| Compound | Symmetry | System | observed | Method | Remark | Result |
|---|---|---|---|---|---|---|
| orthorhombic HgO | - | - | band gap = 2.2 eV (at an unstated temperature) | r2SCAN+D3(BJ) | doubtful | calculated maximum gap around the Fermi energy 1.560 eV; calculated E_LUMO − E_HOMO 1.560 eV |
| MgV2Rh3 | P4/mmm | (110) surface, 8.0 Å film | - | HSE06 | doubtful: it includes the strain energy of another functional's geometry | specific surface energy 2.0 J/m2 |
| Cr3Si-type V₃Ge | - | As replacing vanadium, site fraction 1/24 | - | r2SCAN+SOC | doubtful: it includes the strain energy of another functional's geometry | substitutional energy 0.4 eV |
| HfNb3Ag4Ge8 | I4mm | - | - | PET-OMat-S (machine-learned potential) | - | Hill shear modulus 42.28 GPa; modulus of elasticity (Hill average) 112.8 GPa; highest Gamma-point phonon wavenumber of the calculated cell 221.8 cm-1; energy of mixing ΔE_mix (reference states: HfAgGe₂ and NbAgGe₂, both in space group P4/nmm) 4.265 meV/atom; Poisson's ratio from the Hill-averaged bulk and shear moduli 0.334; polycrystalline longitudinal sound velocity 4.406 km/s |
| BaRuO₄F | No. 12 | - | - | WC | - | maximum atom-resolved spin moment 0.483 μ_B |
| magnesium niobium oxide (Mg₃Nb₆O₁₁) | No. 164 | Re replacing Nb, site fraction 1/12 | - | r2SCAN+rVV10 | - | calculated maximum gap around the Fermi energy 0.285 eV; calculated E_LUMO − E_HOMO 0.285 eV |
| cesium niobium chloride (CsNbCl₆) | No. 166 | W replacing Nb, site fraction 1/4 | - | HSE06 | - | calculated maximum gap around the Fermi energy 1.476 eV; total spin magnetic moment of the cell 1 μ_B; maximum atom-resolved spin moment 0.777 μ_B |
| Li₆SnSi₂F₁₈ | No. 143 | - | - | HSE06 | - | calculated band gap 8.7 eV |
| BiIn₃Sb₂Te₉ | No. 8 | - | - | rVV10 | - | calculated band gap 0.0 eV |
| K2IrBr6 | C2/m | (001) surface, 5.9 Å film | - | PBEsol+SOC | doubtful | electron work function 5.6 eV |
| Mo-Ni-Au compound MoNiAu₂ | No. 99 | - | - | PBEsol | - | average DOS within approximately ±0.2 eV of the Fermi level 0.702 states/eV per atom; Fermi velocity averaged over the Fermi surface 3.884 10⁵ m/s; Hill shear modulus 61.10 GPa; modulus of elasticity (Hill average) 167.1 GPa; second-order elastic constant C11 332.1 GPa; second-order elastic constant C12 149.1 GPa |
| Ba-Mg-Cu compound BaMgCu | No. 129 | (100) facet, thickness t = 6.5 Å | - | LDA | - | average DOS within approximately ±0.2 eV of the Fermi level 1.105 states/eV per atom |
| yttrium manganese selenide (Y₂MnSe₄) | No. 141 | Fe replacing Mn, site fraction 1/4 | - | PBEsol | - | total spin magnetic moment of the cell 19.08 μ_B; maximum atom-resolved spin moment 4.262 μ_B |
| Ga2Al3PAs4 | R3m | - | - | r2SCAN | - | ΔHf -0.6 eV/atom |
| zinc molybdenum oxide (Zn₂Mo₃O₈) | No. 186 | W replacing Zn (4-fold site), site fraction 1/4 | - | MS0 | doubtful: it includes the strain energy of another functional's geometry | substitutional energy 2.4 eV |
| NiWO4 | P2/c | Gd substituting for W, 1 in 4 | - | BLYP+U+SOC | not the ground state | maximum atom-resolved spin moment 6.779 μ_B; largest orbital moment magnitude on any atom 0.154 μ_B |
| Ag-Cu compound Ag₄Cu | No. 12 | neutral interstitial N, simulation box of 30 atoms | - | r2SCAN | - | average DOS within approximately ±0.4 eV of the Fermi level 0.257 states/eV per atom |
| Ti-Ta-Nb-Ru compound Ti₃Ta₂NbRu₆ | No. 99 | neutral vacant Ti site (site 1 of 3), simulation box of 24 atoms | - | N12 | - | average DOS within approximately ±0.4 eV of the Fermi level 0.670 states/eV per atom |
| ZnGa4As4S | R3m | - | - | MACE-MPA-0 (machine-learned potential) | - | cell volume per atom 23 Å³ per atom |
| Fe4Ni3 | P-1 | neutral Fe vacancy (site 1 of 5), 28-atom cell, Fe-rich | - | PBEsol | - | E_f 1.8 eV |
| hafnium titanium selenide (Hf₂TiSe₆) | No. 162 | - | - | rVV10 | - | Hill shear modulus 22.66 GPa; modulus of elasticity (Hill average) 56.23 GPa; second-order elastic constant C11 108.7 GPa; second-order elastic constant C12 24.73 GPa; second-order elastic constant C13 12.97 GPa; second-order elastic constant C33 42.83 GPa |
| copper titanium chromium sulfide (Cu₂Ti₃CrS₈) | No. 166 | neutral Cu antisite on the Ti site, simulation box of 28 atoms | - | r2SCAN+rVV10 | not the ground state | average DOS within approximately ±0.4 eV of the Fermi level 0.305 states/eV per atom; maximum atom-resolved spin moment 2.779 μ_B |
| Ti5V2C3 | R-3m | B substituting for C (site 1 of 2), 1 in 12 | - | HSE06 | doubtful: it includes the strain energy of another functional's geometry | substitutional energy 1.0 eV |
| HfTiSSe₃ | - | Ga replacing Ti in a sheet, site fraction 1/6 | - | HSE06 | - | electron work function 6.3 eV |